Computed values

We ran PBEsol+U on Fe$_{3}$H$_{6}$NaO$_{14}$S$_{2}$ (C2) and found that its static dielectric constant is 14. We ran hybrid DFT (HSE06) on chalcopyrite AgAlSe$_{2}$ (I$\bar{4}$2d) and found that its calculated VBM–CBM gap is 2.3 eV. Measurements on AgAlSe2 (I-42d) find a band gap of 2.55 eV. When ThRu2P2 (Pnma) is calculated with DFT (r2SCAN), the bulk elastic modulus is 198 GPa. We ran r2SCAN's bands fitted to HSE06's (with spin-orbit coupling) on AuCl$_{3}$Cs$_{4}$ (Im$\bar{3}$m) (temperature: 600, bands: hse06, doping: 21) and found that its HSE06+SOC band gap of the bands used (negative for band overlap) is 3.48 eV. When SSc$_{2}$Se (R$\bar{3}$m) (spin-orbit: if heavy) is calculated with DFT (r2SCAN), the line resistivity at 8 nm linewidth and 300 K (square cross-section, r2SCAN with any spin-orbit coupling correction) is 52.0 μΩ-cm. We ran r2SCAN+rVV10 on the (010) face of BrCl$_{5}$Rb$_{2}$ (P2$_{1}$/m) and found that its surface energy γ is 0.2 J/m^2. We ran r2SCAN+U on MoFeO3 (C2/m) and found that its total magnetic moment per atom is 0.4 μ_B/atom. When GaGd$_{3}$O$_{6}$ (Cmc2$_{1}$) is calculated with Boltzmann equation in the hybrid HSE06 (remark: without scattering by spins), the κ$_{lat}$ anisotropy (most conductive over least conductive direction) at T = 300 K in HSE06 is 1.7, the HSE06 lattice thermal conductivity along the least conductive direction at 300 K is 3.16 W/m·K and the mean phonon thermal conductivity at 300 K from Boltzmann transport with the HSE06 hybrid functional is 4.14 W/m·K. Measurements on it find a thermal conductivity of 3.2 W/(m K) (polycrystal, 98% dense, 295 K, laser flash).